Hf₃C₂Sb in P6₃/mmc, no. 194 / DFT-PBEsol / density of states within about 0.4 eV of the Fermi level: 0.327 states/eV per atom
Ba₄Zn₆AlTlSn₈ in I4̄2m, no. 121 / hybrid DFT (HSE06) (remark: doubtful) / density of states within about 0.4 eV of the Fermi level: 0.211 states/eV per atom
TaW₃Se₈ in P6̄m2, no. 187, +2% [112̄0] uniaxial strain, lateral dimensions fixed / GFN1-xTB (tight binding) / density of states within about 0.4 eV of the Fermi level: 0.320 states/eV per atom / energy relative to the unstrained cell: 3.673 meV/atom / uniaxial stress, positive in tension: 3.091 GPa
NiAg₈In₅ in Amm2, no. 38, -1.5% isotropic strain within the (001) plane / SOGGA / density of states within about 0.4 eV of the Fermi level: 0.336 states/eV per atom
FeSi₅ in I4/mcm, no. 140, -2% isotropic strain within the (001) plane / AM05 / density of states within about 0.4 eV of the Fermi level: 0.485 states/eV per atom
Nb3MoAl4 in Pmm2 / DFT (r2SCAN) / density of states within about 0.4 eV of the Fermi level: 0.666 states/eV per atom
YSe5 in Cmcm / rev-vdW-DF2 / density of states within about 0.4 eV of the Fermi level: 0.486 states/eV per atom
Ge₂Si₁₁C in Imm2, no. 44, in the unit cell of Sn₂Si₁₁C / DFT (LDA) / density of states within about 0.4 eV of the Fermi level: 0.065 states/eV per atom
VMnSe5 in P21/m, on the lattice of NbMnSe5 / r2SCAN+rVV10 / density of states within about 0.4 eV of the Fermi level: 0.329 states/eV per atom / spin polarisation near the Fermi level: 81.59 % / largest spin moment on one atom: 3.454 μB
CrAl₂ in Pnma, no. 62, ↑↓↑↓ spin stacking of (010) planes / DFT (r2SCAN) / density of states within about 0.4 eV of the Fermi level: 0.447 states/eV per atom / largest spin moment on one atom: 3.147 μB / energy relative to the ferromagnetic start: -148.0 meV per Cr atom
W₂Rh₂CoAl₅ in P1̄, no. 2, ordered, space group P1̄ / r2SCAN+rVV10 / density of states within about 0.4 eV of the Fermi level: 0.406 states/eV per atom
FePt₅ in Cmmm, no. 65, ↑↓↑↓ spin stacking of (110) planes / N12 / density of states within about 0.4 eV of the Fermi level: 1.143 states/eV per atom / largest spin moment on one atom: 3.056 μB
Hf₂TiVO₈ in Pmm2, no. 25 / DFT-PBEsol / density of states within about 0.4 eV of the Fermi level: 0.248 states/eV per atom / spin polarisation near the Fermi level: 83.38 % / largest spin moment on one atom: 0.918 μB
Cu₂MgSnS₃Se in Cc, no. 9 / DFT-PBEsol (remark: doubtful: the average over energy may be far from the value at the Fermi level itself, and can even change the other way) / density of states within about 0.4 eV of the Fermi level: 0.280 states/eV per atom
Hf₄GaSe₈ in F4̄3m, no. 216, in the unit cell of Hf₄GaS₈ / hybrid DFT (HSE06) / density of states within about 0.4 eV of the Fermi level: 0.288 states/eV per atom
Pb₇Si₂C₃ in P3m1, no. 156 / hybrid DFT (HSE06) / density of states within about 0.4 eV of the Fermi level: 0.318 states/eV per atom
Au₆Sn₅ in C2/c, no. 15, +1.5% biaxial strain in (001), no Poisson relaxation / DFT (r2SCAN) / density of states within about 0.4 eV of the Fermi level: 0.379 states/eV per atom / energy relative to the unstrained cell: 5.824 meV/atom / mean in-plane stress, positive in tension: 2.166 GPa
NbS₂ in P6₃/mmc, no. 194 / HSE06+D3(BJ) / density of states within about 0.4 eV of the Fermi level: 0.480 states/eV per atom
Mn₅Co₆Si in Immm, no. 71, +4.5% isotropic strain within the (001) plane / DFT (r2SCAN) / density of states within about 0.4 eV of the Fermi level: 0.687 states/eV per atom / spin polarisation near the Fermi level: 47.91 % / largest spin moment on one atom: 3.197 μB
Ta₂Nb₄As₃P₃ in Cm, no. 8 / DFT-PBEsol / density of states within about 0.4 eV of the Fermi level: 0.245 states/eV per atom
InGeBi in Pnma, no. 62, in the unit cell of InSnBi / TM / density of states within about 0.4 eV of the Fermi level: 0.489 states/eV per atom
Nb₂FeNi₉ in P4/mmm, no. 123, in the unit cell of Zr₂FeNi₉ / SOGGA / density of states within about 0.4 eV of the Fermi level: 1.192 states/eV per atom / spin polarisation near the Fermi level: -25.98 % / largest spin moment on one atom: 3.028 μB
TaS₂ in P6̄m2, no. 187 / HSE06+D3(BJ) / density of states within about 0.4 eV of the Fermi level: 0.511 states/eV per atom
Ag₂PbSSe₂ in Cmc2₁, no. 36 / DFT-PBEsol / density of states within about 0.4 eV of the Fermi level: 0.479 states/eV per atom
Ti4SeS3Te4 in Cm, on the lattice of Hf4SeS3Te4 / r2SCAN+D3(BJ) / density of states within about 0.4 eV of the Fermi level: 0.367 states/eV per atom
Mg4La4Li3CdIn4 in P-43m / DFT (r2SCAN) / density of states within about 0.4 eV of the Fermi level: 0.420 states/eV per atom / shear modulus (Hill average): 24.13 GPa / Young's modulus (Hill average): 61.26 GPa / elastic constant C11: 69.15 GPa / elastic constant C12: 31.84 GPa / elastic constant C44: 28.66 GPa
SiPdGe in Pnma, no. 62 / r2SCAN-L / density of states within about 0.4 eV of the Fermi level: 0.277 states/eV per atom
Y₅S₆ in C2/m, no. 12, shear strain of +2.25% between the [010] and [001] directions / DFT-PBEsol / density of states within about 0.4 eV of the Fermi level: 0.346 states/eV per atom / energy relative to the unstrained cell: 1.707 meV/atom / shear stress: 1.115 GPa
TiNiSi-type MnCoSi, +2% [010] uniaxial strain, lateral dimensions fixed / DFT (r2SCAN) / density of states within about 0.4 eV of the Fermi level: 0.290 states/eV per atom / spin polarisation near the Fermi level: 7.52 % / largest spin moment on one atom: 3.466 μB / energy relative to the unstrained cell: 3.836 meV/atom / uniaxial stress, positive in tension: 5.304 GPa; vs measured: unstrained MnCoSi (Pnma): ordered moment = 2.2 μB (for Mn, roughly, in the non-collinear state)
Fe₂Co₂Ni₅Au₃ in Cm, no. 8 / HISS / density of states within about 0.4 eV of the Fermi level: 0.191 states/eV per atom / spin polarisation near the Fermi level: 6.03 % / largest spin moment on one atom: 3.330 μB
TaNbS₄ in P3̄m1, no. 164 / DFT (r2SCAN) / density of states within about 0.4 eV of the Fermi level: 0.650 states/eV per atom
Sc₆SiTe₄S in C2/m, no. 12 / DFT (r2SCAN) / density of states within about 0.4 eV of the Fermi level: 0.504 states/eV per atom